First-principles data

formula; space group; theory; result; experiment
BiSbTeSe2; R-3m; HSE06; computed least direct gap 0.09 eV; BiSbTeSe2 (alloy, R-3m): band gap 0.16 eV (300 K, onset of infrared transmittance)
Sr2LaTa3O11; Immm; HSE06; "computed least direct gap 4.72 eV; density 7.04 g/cm³; energy above competing phases 19 meV/atom"; -
GaGe2As; R3m; HSE06; computed least direct gap 1.11 eV; -
La3Au3Sb4; I-43d; HSE06; computed least direct gap 1.02 eV; smallest direct gap 0.7 eV (polycrystal, optical reflectivity)
CrLu2Rb3O6; C2/m; r2SCAN; computed least direct gap 2.85 eV; -
AlBaBO4; P31c; HSE06; computed least direct gap 6.18 eV; -
BaLiTeF; P4/nmm; r2SCANh; "computed least direct gap 3.58 eV; density 4.89 g/cm³; energy above competing phases 59 meV/atom"; -
PbAg4BaS4; P-3m1; HSE06; "computed least direct gap 1.36 eV; density 6.44 g/cm³; energy above competing phases 26 meV/atom"; -
Co2CsO4; I-4; HSE06; "computed least direct gap 2.92 eV; density 3.86 g/cm³"; -
Fe3Tl5O7; P1; r2SCAN; computed least direct gap 1.70 eV; -
BaAlH3; Cmcm; HSE06; computed least direct gap 1.32 eV; -
MnCoS2; P6_3mc; r2SCAN; computed least direct gap 1.04 eV; -
LiSiON; Cc; HSE06; "computed least direct gap 6.51 eV; density 2.74 g/cm³; energy above competing phases 106 meV/atom"; -
BiRbS2; R-3m; HSE06+D3; "computed least direct gap 2.46 eV; density 5.48 g/cm³; energy above competing phases -62 meV/atom"; -
BaCdS2; I-42d; HSEsol; "computed least direct gap 2.67 eV; density 4.80 g/cm³; energy above competing phases 122 meV/atom"; -
double perovskite MoCrCa2O6; -; r2SCAN+U; computed least direct gap 0.96 eV; -
VAlBe2O6; P-1; r2SCAN+U; computed least direct gap 1.82 eV; -
V2Ni5O10F2; P1; r2SCAN+rVV10; computed least direct gap 0.74 eV; -
nickel(III) fluoride (NiF3); I4_1/a; r2SCAN+U; computed least direct gap 0.61 eV; -
Cr3MoS6; R-3; r2SCAN; computed least direct gap 0.71 eV; -
germanium(IV) selenide (GeSe2); Fdd2; HSEsol; "computed least direct gap 2.53 eV; density 4.36 g/cm³; energy above competing phases 5 meV/atom"; "GeSe2 (P21/c): band gap 2.5 eV (crystalline); GeSe2 (amorphous): density 4.22 g/cm³"
LiPF6; P42/mcm; HSE06; computed least direct gap 9.79 eV; -
Rb2AuInI6; C2/m; HSE06; computed least direct gap 1.91 eV; -
SnCaF6; R-3; r2SCAN+U; computed least direct gap 6.70 eV; -
Ir2AsPS2; P2_1; HSE06; computed least direct gap 3.12 eV; -
Ir2Se2BrCl; P3m1; HSE06; computed least direct gap 2.44 eV; -
Bi2CaXeO4; P4/mmm; r2SCAN+rVV10; computed least direct gap 1.66 eV; -
Ta3Ba2NaO10; I-4m2; HSE06; computed least direct gap 3.81 eV; -
NbSeI; R3m; HSE06; computed least direct gap 1.34 eV; -
InKP2; C222_1; HSE06; computed least direct gap 2.25 eV; -
CsVF3; R-3m; r2SCAN+rVV10; computed least direct gap 3.03 eV; -
Y(CO3)(OH)·H2O; Cc; HSE06; computed least direct gap 7.14 eV; -